Calculated properties

compound	space group	system	method	remark	theoretical VBM–CBM gap [eV]	experiment
PdKCsSi2	P-6m2	-	r²SCAN	-	0.64	-
MoTiGe4	F222	-	r²SCAN	-	0.00	-
Ga4HgAs4S	R3m	-	HSE06	-	1.13	-
Hf6NiPt	Pm-3	-	HSE06	-	0.00	-
C13H12N2O2	P-1	at 3 GPa	r2SCAN+D3(BJ)	-	2.34	-
VMo2Se2Te4	P3m1	+2% equibiaxial strain in (0001), other strain components zero	HSE06	-	0.00	-
C6H11NSe5	P1	-	rVV10	-	1.30	-
C14H4I6N4	P-1	-	r2SCAN+D3(BJ)	-	1.50	-
COSe	R3m	at the lattice parameters of COS	DD-PBE0	-	6.75	-
CB4Cl6O	R3m	shear strain of +4.5% between the [0001] and [11-20] directions	rev-vdW-DF2	-	3.95	-
Sn2ZnHgSb4	Aem2	-	r²SCAN	-	0.00	-
Ag2BeGeS4	I-42m	-	MS2	-	1.11	-
Zn5Ag	Cmmm	-0.75% [010] uniaxial strain	HSE06	-	0.00	-
Ga2SnGeP4	Fmm2	at the lattice parameters of SnIn2GeP4	HSE06	-	0.00	-
PbTi3O7	P21/m	-	AM05	-	2.01	-
Cu4PtRh3	P2/m	at 12 GPa	PBEsol+DMFT	-	0.00	-
Hg3Mg2S5	I-4m2	-	HSE06	-	1.67	-
CdCrO2	R-3m	-	r²SCAN	-	0.00	-
Nb3CAs	Cmcm	at the lattice parameters of V3CAs	r2SCAN+SOC	-	0.00	-
BeLiNaGeSe4	I-4	+1% [001] uniaxial strain	SCAN0	-	3.96	-
InAl3Cu2Ag	Amm2	-	HSEsol	-	0.00	-
C20H20S2	P-1	-	r2SCAN0	-	4.31	-
MnHfSe4	C2/m	-	optPBE-vdW	-	0.00	-
ZrPbO3	R-3	+1% [0001] uniaxial strain	MS1	-	3.08	-
Al2GeSe	I-42d	-	optB88-vdW	-	1.25	-
AlAgS2	Ama2	-	PBEsol	-	0.24	AlAgS2 (I-42d): band gap = 3.19 eV (the energy of the direct band-edge exciton, at 300 K, by thermoreflectance spectroscopy, on a single crystal)
B2 IrAl	Pm-3m	+1.5% biaxial strain in the (111) plane	HSE06	-	0.00	-
BiAuCs2	Cmcm	-	DD-RSH-CAM	-	1.41	-
Pt2S3Te	Pm	-	HSE06+D3(BJ)	doubtful	0.26	-
Zn4BeMgS6	Cm	-2% [100] uniaxial strain	HSE06	-	3.81	-
Au3B2	Imma	at the lattice parameters of Ir3B2	SG4	-	0.00	-
S	P21/c	biaxially strained by -1.2% in the (100) plane	r2SCAN+D3(BJ)	-	2.50	unstrained S (Fddd): band gap = 2.65 eV (298 K)